Computed values

Measurements on Co2FeGe (Fm-3m) find an ordered moment of 2.56 μB (for Fe, 5 K, powder neutron diffraction). Heusler Co2FeGe (Fm-3m) was studied in r2SCAN+rVV10, where its spin moment per Co atom equals 1.54 μB and its spin moment per Fe atom equals 3.11 μB.

CsCl-type AgY (structure from r2SCAN relaxation) was studied in RPA, where its cohesive energy per atom equals 3.81 eV/atom.

In experiments on FeBiO3 (R3c), the C44 is 40 GPa (by acoustic pump-probe spectroscopy, on a single crystal). Within optB86b-vdW, rhombohedral FeBiO3 (R3c) is found to have an elastic stiffness constant C33 of 145 GPa, an elastic stiffness constant C44 of 36.9 GPa and an elastic stiffness constant C66 of 44.7 GPa.

CrC6O6 (Pnma) was studied in DFT (LDA), where its calculated energy band gap equals 3.6 eV.

Heusler Pd2HfAl (Fm-3m) was studied in rev-vdW-DF2, where its E_f equals -0.8 eV/atom.

In the lab, CoLiO2 (R-3m) shows a highest zone-centre phonon of 594 cm⁻¹ (powder, Raman mapping). Within optB88-vdW, O3-CoLiO2 (remark: without LO-TO splitting) is found to have a maximum zone-center phonon frequency (no LO-TO splitting) of 577 cm⁻¹.

In the lab, HgPt (phase not stated) shows a Debye temperature of 206 K (from two-phase Hg63Pt37 sample, Mössbauer recoil-free fraction). Within PBE0, L10 HgPt is found to have a Debye temperature (ΘD) of 199 K.

Experiment gives EuF2 (Fm-3m) a formation enthalpy of -1188 kJ/mol. EuF2 (Fm-3m) was studied in revPBE, where its E_f equals -3.6 eV/atom.

In the lab, WSi2 (I4/mmm) shows a C33 of 552.3 GPa, a C44 of 211.6 GPa and a C66 of 217.5 GPa. Within r2SCAN0, tetragonal WSi2 is found to have an elastic stiffness constant C33 of 636 GPa, an elastic stiffness constant C44 of 244 GPa and an elastic stiffness constant C66 of 236 GPa.

As measured, SrCO3 (Pnma) has a bulk modulus of 59 GPa (strontianite (aragonite type), single crystal, 298 K, adiabatic, from single-crystal stiffnesses, Brillouin spectroscopy). strontianite (SrCO3) (Pnma) was studied in B3LYP, Reuss's bound, as under hydrostatic pressure, where its incompressibility equals 56 GPa.

Measurements on BeI2 (I41/acd) find a volume of 33.01 Å³/atom (diffraction). Within revPBE, BeI2 (I41/acd) (remark: it relaxed far from the starting structure) is found to have a V/N of 44 Å^3/atom.

In the lab, CsGdCdSe3 (Cmcm) shows a band gap of 2.6 eV (single crystal, (010) face). Within LC-ωPBE, CsGdCdSe3 (Cmcm) (on the r2SCAN+rVV10 structure) is found to have a calculated direct gap Eg^dir of 7.75 eV.

Co3CeB2 (P6/mmm) was studied in DFT-PBEsol, where its spin moment per Ce atom equals 0.00 μB and its spin moment per Co atom equals 0.00 μB.

As measured, MgO2H2 (P-3m1) has a volume of 8.15 Å³/atom (diffraction). Within r2SCAN+D3, brucite (MgO2H2) is found to have a V/N of 8 Å^3/atom.

pyrochlore Zr2Nd2O7 was studied in r2SCANh (remark: the highest of several), where its Γ-point LO phonon wavenumber equals 678 cm⁻¹.

In the lab, MgTiO3 (R-3) shows a refractive index of 2.19 (geikielite (hexagonal), mean index). geikielite (MgTiO3) (R-3) was studied in HSEsol (remark: of the electrons alone, at long wavelengths), where its refr. index equals 2.03 and its birefringence δ equals 0.232.

Experiment gives YbFe2O4 (R-3m) a volume of 12.33 Å³/atom (diffraction). Within optB88-vdW, YbFe2O4 (R-3m) is found to have a V/N of 12 Å^3/atom.

As measured, Mg2Ca (P63/mmc) has a = 6.23 Å (hP12). Within PBE0, Mg2Ca (P63/mmc) is found to have a unit-cell parameter a of 6.209 angstrom and a lattice parameter c of 10.255 angstrom.

Experiment gives Fe3Y (R-3m) a saturation moment per atom of 1.25 μB. Fe3Y (R-3m) was studied in r2SCAN+D3, where its net magnetization equals 1.6 Bohr magnetons per atom.

As measured, HfAl3 (I4/mmm) has a formation enthalpy of -148 kJ/mol (give or take 0.021, at 300 K, by direct drop calorimetry). Within r2SCAN-L, D023 HfAl3 (I4/mmm) is found to have an E_f of -0.4 eV/atom.

Experimentally, Tl2O3 (Ia-3) has a formation enthalpy of -395 kJ/mol. Within SCAN, Tl2O3 (Ia-3) is found to have an E_f of -0.7 eV/atom.

wolframite-type MoMnO4 was studied in r2SCAN+D4, where its calculated direct gap Eg^dir equals 1.24 eV.

In the lab, Cr2FeO4 (Fd-3m) shows a saturation moment per atom of 0.1143 μB (powder). Within RPBE, chromite (Cr2FeO4) is found to have a net magnetization of 0.3 Bohr magnetons per atom.

Experiment gives Al2Li3 (R-3m) a = 4.508, c = 14.259 Å. Al2Li3 (R-3m) was studied in optB88-vdW, where its unit-cell parameter a equals 4.459 angstrom and its lattice parameter c equals 14.043 angstrom.